{"compound": "MoP4(001) slab", "space_group": "No. 15", "system": "10.8 Å film", "method": "DFT-PBE", "work function [eV]": 4.85}
{"compound": "Sn3CuAu2(10-10) slab", "space_group": "No. 164", "system": "7.4 Å film", "method": "vdW-DF-cx", "work function [eV]": 4.18}
{"compound": "2H-TaS2", "space_group": "No. 194", "system": "free-standing 2D crystal, 1 layer", "method": "DFT (LDA)", "work function [eV]": 6.17, "expt.": "TaS2 (P63/mmc): work function = 5.6 eV"}
{"compound": "Zr2HfN3(001) slab", "space_group": "No. 139", "system": "20.4 Å film", "method": "DFT-PBEsol", "work function [eV]": 2.17}
{"compound": "PtFe", "system": "(110)-cut slab, about 8 Å thick", "method": "DFT-PBEsol", "work function [eV]": 5.08}
{"compound": "FeSe", "system": "free-standing 2D crystal", "method": "DFT (r2SCAN)", "remark": "doubtful", "work function [eV]": 4.53}
{"compound": "K", "space_group": "Im-3m", "system": "(001) surface, 7.8 Å film", "method": "DFT-PBEsol", "work function [eV]": 2.14, "expt.": "K (A2 (bcc), Im-3m): work function = 2.25 eV (photoelectric)"}
{"compound": "PbSiC2(11-20) slab", "space_group": "No. 160", "system": "10.2 Å film", "method": "PBE+D3", "work function [eV]": 4.36}
{"compound": "Pt2Si(100) slab", "space_group": "No. 139", "system": "9.9 Å film", "method": "DFT-PBE", "work function [eV]": 5.20, "expt.": "Pt2Si (I4/mmm): work function = 5.6 eV (approximate mid-value of reported values)"}
{"compound": "CoAl2", "space_group": "P-3m1", "system": "(11-20) surface, 6.9 Å film", "method": "BLYP", "work function [eV]": 3.53}
{"compound": "ScMnAu4", "space_group": "C2/m", "system": "(010) surface, 5.4 Å film", "method": "DFT (LDA)", "work function [eV]": 4.37}
{"compound": "Ga3B2As4Sb(11-20) slab", "space_group": "No. 160", "system": "5.8 Å film", "method": "AM05", "remark": "doubtful", "work function [eV]": 4.81}
{"compound": "MoW2Si6(001) slab", "space_group": "No. 21", "system": "13.2 Å film", "method": "DFT-PBE", "work function [eV]": 4.25}
{"compound": "PdNiGe2", "space_group": "P21/m", "system": "(010) surface, 7.1 Å film", "method": "DFT-PBE", "work function [eV]": 4.48}
{"compound": "C54 TiGe2", "space_group": "Fddd", "system": "(100) surface, 6.3 Å film", "method": "optB88-vdW", "work function [eV]": 4.00}
{"compound": "PtCoAl", "space_group": "I4mm", "system": "(100) surface, 6.9 Å film", "method": "DFT-PBEsol", "work function [eV]": 4.78}
{"compound": "TaNi3", "space_group": "Pmmn", "system": "(100) surface, 10.6 Å film", "method": "DFT-PBE", "work function [eV]": 4.81}
{"compound": "AlMnY", "system": "(100)-cut slab, about 10 Å thick (on the ordered crystal's own axes), with Ga for the outermost Al", "method": "DFT-PBEsol", "work function [eV]": 3.66}
{"compound": "alpha-HgNa(001) slab", "system": "10.7 Å film", "method": "DFT (r2SCAN)", "work function [eV]": 2.85}
{"compound": "Al3Pt2(10-10) slab", "space_group": "No. 164", "system": "11.0 Å film", "method": "DFT-PBE", "work function [eV]": 4.67}
{"compound": "NiCoGeSi3(11-20) slab", "space_group": "No. 160", "system": "7.6 Å film", "method": "DFT-PBEsol", "work function [eV]": 4.97}
{"compound": "Sc2SeTe2", "space_group": "No. 166", "system": "free-standing 2D crystal, 3 layers", "method": "DFT (LDA)", "work function [eV]": 5.38}
{"compound": "alpha-ZrSi(010) slab", "system": "3.8 Å film", "method": "DFT-PBE", "work function [eV]": 3.87}
{"compound": "C54 TiSi2(010) slab", "space_group": "No. 70", "system": "6.1 Å film", "method": "DFT (LDA)", "work function [eV]": 4.91, "expt.": "TiSi2 (Fddd): work function = 4.1 eV"}
{"compound": "Pt4Ru", "system": "(001)-cut slab, about 14 Å thick ({110} on the underlying cubic axes), with Ni for the outermost Pt", "method": "DFT-PBE", "work function [eV]": 4.26}
{"compound": "PbSiGe2(11-20) slab", "space_group": "No. 156", "system": "4.2 Å film", "method": "r2SCAN+SOC", "work function [eV]": 4.42}
{"compound": "hexagonal close-packed Ru(0001) slab", "system": "10.6 Å film", "method": "DFT-PBE", "work function [eV]": 4.96, "expt.": "work function = 5.51 eV ((0001) face)"}
{"compound": "ZrC", "system": "(001)-cut slab, about 9 Å thick, with Ti for the outermost Zr", "method": "MS2", "work function [eV]": 4.71}
{"compound": "ReCoB", "system": "(100) film, about 8 Å thick, with Au for the outermost Co", "method": "DFT-PBEsol", "work function [eV]": 5.38}
{"compound": "Al3Ru2(001) slab", "space_group": "No. 139", "system": "7.2 Å film", "method": "DFT-PBE", "work function [eV]": 3.38}
{"compound": "Hf3CN2(10-10) slab", "space_group": "No. 164", "system": "8.3 Å film", "method": "DFT-PBE", "work function [eV]": 3.86}
{"compound": "Nb2Cr2CN", "space_group": "P4mm", "system": "(110) surface, 8.6 Å film", "method": "DFT (r2SCAN)", "work function [eV]": 4.14}